The (110) facet of Nb1 Os2 Re1 (space group Cmcm) was studied in DFT-r2SCAN, where its work function equals 4.2 eV.
The (111) facet of Cu3Au-type PtCu3 was studied in DFT-r2SCAN, where its work function equals 5.0 eV.
The (103) facet of Pd2 Si2 Zr1 (space group I4/mmm) was studied in DFT-r2SCAN, where its work function equals 4.4 eV.
The (110) facet of CsCl-type ScCd was studied in DFT-r2SCAN, where its work function equals 4.0 eV.
The (111) facet of L12 Cu3Al was studied in DFT-r2SCAN, where its work function equals 4.9 eV.
Within DFT-r2SCAN, the (101) facet of Cr1 Si1 Zr1 (space group Pnma) is found to have a work function of 3.6 eV.
The (100) surface of Zr3Tl (space group Pm-3n) was studied in DFT-r2SCAN, where its work function equals 3.5 eV.
Within DFT-r2SCAN, the (101) facet of Nb2 Si1 (space group I4/mcm) is found to have a work function of 3.8 eV.
When Ti (P63/mmc) is measured, the work function is 4.3 eV (approximate value). Within DFT-r2SCAN, the (20-21) facet of omega-phase Ti is found to have a work function of 3.3 eV.
Within DFT-r2SCAN, the (110) facet of Cd3 Y1 (space group Fm-3m) is found to have a work function of 4.0 eV.
The (103) facet of Lu1 Pd2 Si2 (space group I4/mmm) was studied in DFT-r2SCAN, where its work function equals 4.2 eV.
Within DFT-r2SCAN, the (110) facet of Cd1 Zr3 (space group Pm-3m) is found to have a work function of 3.9 eV.
Experimentally, the (211) surface of Mo (Im-3m) has a work function of 4.36 eV ((211) face). Within DFT-r2SCAN, the (211) facet of Mo is found to have a work function of 4.1 eV.
When Tc (P63/mmc) is measured, the work function is 4.58 eV (polycrystal). Within DFT-r2SCAN, the (10-10) facet of hcp Tc (space group P63/mmc) is found to have a work function of 4.5 eV.
The (001) surface of Nb3Au2 (space group I4/mmm) was studied in DFT-r2SCAN, where its work function equals 4.7 eV.
The (100) facet of Al1 La1 Mg1 (space group Pnma) was studied in DFT-r2SCAN, where its work function equals 2.2 eV.